{"formula": "rhombohedral C7GeSi6", "sg": "R3m", "xc": "rev-vdW-DF2", "formation energy from the elements [eV/atom]": 0.6}
{"formula": "hexagonal GaSe", "sg": "P-6m2", "xc": "PBE+D3(BJ)", "m_h* (harmonic average over directions) [m0]": 0.202, "measured": "hole mass 1.1 m_e (epsilon (AB stacking), in the basal plane, 85 K, ARPES)"}
{"formula": "trigonal Mn2NiO3", "sg": "P-3m1", "case": "uniaxial strain ε = -0.8% along [0001]", "xc": "rigid-ion Morse (force field)", "cell volume per atom [Å^3/atom]": 10}
{"formula": "TiNbRu2", "sg": "P4/mmm", "case": "-0.75% uniaxial strain along [110]", "xc": "PBEsol", "length of lattice vector a [angstrom]": 3.048, "cell parameter along the c axis [angstrom]": 6.328, "density [g cm⁻³]": 9.683, "mean nearest-neighbour (NN) spacing [angstrom]": 2.639, "shortest Nb nearest-neighbour distance [angstrom]": 2.720, "d_max from Nb to its first coordination shell [angstrom]": 3.164}
{"formula": "tetragonal C2HfZr", "sg": "P4/mmm", "xc": "rev-vdW-DF2", "lowest optical-branch frequency at the BZ center (negative for an imaginary mode) [1/cm]": 180.5}
{"formula": "monoclinic HfLi2MoO6", "sg": "C2", "case": "-0.8% equibiaxial strain in (010)", "xc": "PBE", "length of lattice vector a [angstrom]": 5.057, "lattice constant b [angstrom]": 9.835, "cell parameter along the c axis [angstrom]": 5.086, "density [g cm⁻³]": 5.137, "mean nearest-neighbour (NN) spacing [angstrom]": 1.959, "shortest Hf nearest-neighbour distance [angstrom]": 2.032}
{"formula": "tetragonal AlCuNi", "sg": "I4mm", "case": "+2% equibiaxial strain in (100)", "xc": "PBEsol", "theoretical band gap [eV]": 0.0}
{"formula": "rhombohedral C2NbV", "sg": "R-3m", "xc": "LDA", "formation energy from the elements [eV/atom]": -0.6}